Bi2FeGaO6 (space group R3) | r²SCAN+U | largest atomic moment: 3.93 μB | magnetisation: 0.00 T | lead of parallel spins over the best other order: -17 meV per magnetic atom
Ti5Al2 (space group C2/m) | r2SCAN | largest atomic moment: 0.64 μB | magnetisation: 0.00 T | size of the spin polarisation at Fermi level: 0.00 %
HfIn31Sb32 (space group P-43m) | r²SCAN+rVV10 (remark: the magnetic order is undecided) | largest atomic moment: 0.35 μB | magnetisation: 0.00 T | size of the spin polarisation at Fermi level: 79 % | lead of parallel spins over the best other order: 0.0 meV per magnetic atom
TcFe5Al4 (space group P4/mmm) | r2SCAN | largest atomic moment: 2.69 μB | magnetisation: 0.00 T | size of the spin polarisation at Fermi level: 0.00 % | lead of parallel spins over the best other order: -120 meV per magnetic atom
MnNi4Ga3 (space group P4/mmm) | r2SCAN | largest atomic moment: 3.73 μB | magnetisation: 0.00 T | size of the spin polarisation at Fermi level: 0.00 % | lead of parallel spins over the best other order: -11 meV per magnetic atom
cubic Co2 Cr1 In1 (space group No. 225) | r2SCAN | largest atomic moment: 2.72 μB | magnetisation: 0.00 T | size of the spin polarisation at Fermi level: 0.00 % | lead of parallel spins over the best other order: -50 meV per magnetic atom; vs experiment: saturation moment per atom 0.295 μB (L2_1, 5 K)
tetragonal Cu4 Ni5 (space group No. 139) | r2SCAN (remark: the magnetic order is undecided) | largest atomic moment: 0.57 μB | magnetisation: 0.31 T | size of the spin polarisation at Fermi level: 65 % | lead of parallel spins over the best other order: 1 meV per magnetic atom
cubic Fe4 Mg1 Nb1 (space group No. 216) | r2SCAN | largest atomic moment: 2.36 μB | magnetisation: 1.03 T | size of the spin polarisation at Fermi level: 41 %
orthorhombic Cr7 Ir1 N16 (space group No. 38) | r2SCAN | largest atomic moment: 1.49 μB | magnetisation: 0.07 T | size of the spin polarisation at Fermi level: 13 %
MnCo2In8 (space group Cmmm) | r2SCAN | largest atomic moment: 3.61 μB | magnetisation: 0.00 T | size of the spin polarisation at Fermi level: 0.00 % | lead of parallel spins over the best other order: -9 meV per magnetic atom
orthorhombic Fe1 Ge4 La1 Ni8 (space group No. 42) | r2SCAN | largest atomic moment: 2.79 μB | magnetisation: 0.00 T | size of the spin polarisation at Fermi level: 0.00 % | lead of parallel spins over the best other order: -8 meV per magnetic atom
tetragonal B2 Fe5 Ge1 (space group No. 140) | r2SCAN | largest atomic moment: 2.63 μB | magnetisation: 1.65 T | size of the spin polarisation at Fermi level: 44 % | lead of parallel spins over the best other order: 23 meV per magnetic atom
orthorhombic bilayer lanthanum nickelate (space group No. 63) | r2SCAN | largest atomic moment: 1.39 μB | magnetisation: 0.00 T | lead of parallel spins over the best other order: -35 meV per magnetic atom; vs experiment: ordered moment 0.66 μB (powder, for Ni, 4 K, muon spin rotation)
Hg8Cd7TiTe8S8 (space group P1) | r²SCAN+rVV10 (remark: the magnetic order is undecided) | largest atomic moment: 1.36 μB | magnetisation: 0.02 T | lead of parallel spins over the best other order: 1 meV per magnetic atom
triclinic Bi1 Mn1 O5 V1 (space group No. 2) | r²SCAN+U | largest atomic moment: 4.16 μB | magnetisation: 0.00 T | lead of parallel spins over the best other order: -1 meV per magnetic atom
orthorhombic Co4 Ge4 Zr3 (space group No. 71) | r2SCAN (remark: the magnetic order is undecided) | largest atomic moment: 1.07 μB | magnetisation: 0.00 T | size of the spin polarisation at Fermi level: 0.00 % | lead of parallel spins over the best other order: -2 meV per magnetic atom
MgMnTe2 (space group P-3m1) | HSEsol | largest atomic moment: 4.55 μB | magnetisation: 0.00 T | lead of parallel spins over the best other order: -10 meV per magnetic atom
ZnSc3N2 (space group P63/mmc) | r2SCAN | largest atomic moment: 0.03 μB | magnetisation: 0.02 T | size of the spin polarisation at Fermi level: 27 %
Nb5S8 (space group P312) | r2SCAN (remark: the magnetic order is undecided) | largest atomic moment: 1.10 μB | magnetisation: 0.02 T | size of the spin polarisation at Fermi level: 26 % | lead of parallel spins over the best other order: -6 meV per magnetic atom
orthorhombic Fe1 In8 O32 V7 (space group No. 42) | r2SCAN (remark: the magnetic order is undecided) | largest atomic moment: 1.99 μB | magnetisation: 0.05 T | lead of parallel spins over the best other order: 0.0 meV per magnetic atom
Sr3V5O12 (space group Ia-3d) | r2SCAN | largest atomic moment: 1.80 μB | magnetisation: 0.32 T | lead of parallel spins over the best other order: 22 meV per magnetic atom
Ba3Fe2O6 (space group P21/c) | r2SCAN | largest atomic moment: 3.51 μB | magnetisation: 0.00 T | lead of parallel spins over the best other order: -162 meV per magnetic atom
hexagonal Co1 Fe4 Th1 (space group No. 187) | r2SCAN | largest atomic moment: 2.74 μB | magnetisation: 1.39 T | size of the spin polarisation at Fermi level: 56 % | lead of parallel spins over the best other order: 90 meV per magnetic atom
tetragonal Bi1 Ce2 N1 (space group No. 129) | r²SCAN+rVV10 (remark: the magnetic order is undecided) | largest atomic moment: 0.91 μB | magnetisation: 0.22 T | size of the spin polarisation at Fermi level: 85 % | lead of parallel spins over the best other order: 2 meV per magnetic atom
FeAlTiO5 (space group C2/m) | r²SCAN+U | largest atomic moment: 3.86 μB | magnetisation: 0.00 T | lead of parallel spins over the best other order: -110 meV per magnetic atom
cubic Co2 In1 Sn1 (space group No. 225) | r2SCAN | largest atomic moment: 0.98 μB | magnetisation: 0.32 T | size of the spin polarisation at Fermi level: 3 % | lead of parallel spins over the best other order: 59 meV per magnetic atom
orthorhombic Mn3 O12 P3 Sr1 (space group No. 74) | r²SCAN+U | largest atomic moment: 4.23 μB | magnetisation: 0.00 T | lead of parallel spins over the best other order: -1 meV per magnetic atom
tetragonal cobalt distannide (space group No. 140) | r2SCAN | largest atomic moment: 0.59 μB | magnetisation: 0.00 T | size of the spin polarisation at Fermi level: 0.00 % | lead of parallel spins over the best other order: -18 meV per magnetic atom
hexagonal Gd1 Ge2 Li1 Zn2 (space group No. 194) | r2SCAN (remark: the magnetic order is undecided) | largest atomic moment: 7.11 μB | magnetisation: 0.00 T | size of the spin polarisation at Fermi level: 0.00 % | lead of parallel spins over the best other order: -1 meV per magnetic atom
rhombohedral Co4 O8 Sr1 (space group No. 166) | HSE06 (remark: the magnetic order is undecided) | largest atomic moment: 1.00 μB | magnetisation: 0.15 T | lead of parallel spins over the best other order: -1 meV per magnetic atom
tetragonal Mn1 Ni4 Zn3 (space group No. 123) | r2SCAN | largest atomic moment: 3.66 μB | magnetisation: 0.61 T | size of the spin polarisation at Fermi level: 13 % | lead of parallel spins over the best other order: 52 meV per magnetic atom
schafarzikite-type NiSb2O4 | r²SCAN+U+rVV10 | largest atomic moment: 1.70 μB | magnetisation: 0.00 T | lead of parallel spins over the best other order: -7 meV per magnetic atom